First-principles data

1. Ga2SiO5 (space group Pnma): HSE06 calculated band-gap energy 5.40 eV
2. La4Bi3Te (space group P2/c, No. 13): r²SCAN+rVV10 DOS near E_F (about ±0.4 eV) 0.340 states/eV per atom
3. Ga3As2Sb (space group Immm, No. 71): r2SCAN volumetric mass density 6.483 g cm⁻³, ⟨d_NN⟩ 2.632 Å, lattice constant a 3.762 Å, unit-cell parameter b 5.499 Å, unit-cell edge length c 11.90 Å, ⟨d⟩ from the Ga site to its 6 NNs 2.744 Å
4. Cs2NaLi2Br5 (space group P-1, No. 2): PET-OMat-S (machine-learned potential) formation energy -1.76 eV atom⁻¹
5. La2FeCdO6 (space group R-3, No. 148): HSE06 (remark: doubtful: the run may have ended in a false, metastable or unconverged electronic or spin state) total magnetic moment per atom 0.20 μB per atom
6. C7H13ClN2O5 (space group P21/c, No. 14): PBE0 calculated direct band gap 6.930 eV
7. BiO2 (space group C2/c, No. 15): HSE06 calculated band-gap energy 2.16 eV; vs experimental value: optical gap = 2.0 eV (at an unstated temperature)
8. Nb7Cu (space group I4/mmm, No. 139): PBEsol DOS near E_F (about ±0.2 eV) 1.020 states/eV per atom
9. BaCa3S4 (space group Cmmm, No. 65), chemically ordered, P2/m: HSE06 energy per atom referenced to the Cmmm atomic arrangement 0.031 meV atom⁻¹
10. Be3HgS4 (space group P-43m, No. 215): PBEsol atomic volume 16.6 Å3/atom
11. Ca7As3O2 (space group I4/mmm, No. 139): MACE-MPA-0 (machine-learned potential) incompressibility 47 GPa
12. Mo3Ge (space group P63/mmc, No. 194): PBEsol DOS near E_F (about ±0.2 eV) 0.667 states/eV per atom
13. PdCoO2 delafossite, +4.5% [1-100]/[0001] shear strain: HSE12s DOS near E_F (about ±0.2 eV) 0.071 states/eV per atom, strain energy 4.580 meV atom⁻¹, shear stress τ 3.252 GPa
14. PbC2O4 (space group C2/c, No. 15): rev-vdW-DF2 atomic volume 13.3 Å3/atom
15. Zr3Se5Te (space group R3): r²SCAN+D3(BJ) volumetric mass density 5.514 g cm⁻³, ⟨d_NN⟩ 2.711 Å, lattice constant a 6.616 Å, unit-cell edge length c 18.97 Å, ⟨d⟩ from the Zr site to its 6 NNs 2.726 Å
16. MoF6 (space group R-3, No. 148): HSE06+D3(BJ) calculated direct band gap 6.211 eV